orthorhombic InLaO3 in Pnma, #62, biaxial ε_∥ = +2.4%, (001) plane | r2SCAN meta-GGA | a-axis length 6.100 Å | lattice constant b 8.456 Å | cell parameter along the c axis 5.598 Å | ρ 6.940 g/cc | average nearest-neighbor distance ⟨d_NN⟩ 2.219 Å | minimum distance from La to its nearest neighbors 2.371 Å; vs observed: InLaO3 (Pnma): a = 5.932, b = 8.214, c = 5.718 Å (powder XRD, on the paper's own axes)
La2Au3Al4Ge in P-4m2 | r²SCAN-L | mean density of states in a window of roughly ±0.2 eV centred on E_F 0.389 states/eV per atom